Calculated properties

When AlGa2In2P5 in #160 (pressurized to 1 GPa) is calculated with SCAN, the electron effective mass is 0.13 m_0.
We ran LDA on ordered Sn1.5Ge1.5N4 in #6 (biaxially strained by -1% in the (001) plane) and found that its electron effective mass is 0.19 m_0.
We ran LDA on hexagonal Y2O3 in #164 and found that its electron effective mass is 0.78 m_0.
We ran LDA on a 2D slab of ZrPI (biaxial in-plane strain ε = +3%) and found that its electron effective mass is 0.62 m_0.
When InCuS2 (I-42d) is measured, the electron mass is 0.16 m_e. We ran rSCAN on roquesite (InCuS2) (remark: doubtful: the gap is so narrow that the bands may be inverted) and found that its electron effective mass is 0.06 m_0.
We ran LDA on ordered Ga0.875Al0.125N in #8 and found that its electron effective mass is 0.18 m_0.
We ran LDA on GaAl2ScO6 in #146 (sheared by +3.38% between the [1-100] and [0001] axes) and found that its electron effective mass is 0.45 m_0.
When ordered SnS1.75Se0.25 in #160 is calculated with GGA-PBEsol, the electron effective mass is 0.38 m_0.
We ran LDA on a 2D slab of ordered GeSe0.5Te0.5 (biaxial in-plane strain ε = +0.5%) (remark: doubtful) and found that its electron effective mass is 0.16 m_0.
We ran r²SCAN on TiGeO4 in R-3m (on the lattice of SnGeO4) and found that its electron effective mass is 1.94 m_0.
We ran GGA-PBE on TiSnBa2O6 in #123 (pressurized to 8 GPa) and found that its electron effective mass is 0.40 m_0.
We ran GGA-PBE on LiBS2 in #160 (pressurized to 4 GPa) and found that its electron effective mass is 0.46 m_0.
When AlGa2LuO6 in #146 is calculated with GGA-PBE, the electron effective mass is 0.30 m_0.
We ran mBJ on TiSnPb2O6 in #99 (remark: doubtful) and found that its electron effective mass is 0.99 m_0.
We ran GLLB-SC on cotunnite-type CaH2 in Pnma and found that its electron effective mass is 0.73 m_0.
We ran r²SCAN on RbAsF6 in R-3 and found that its electron effective mass is 0.86 m_0.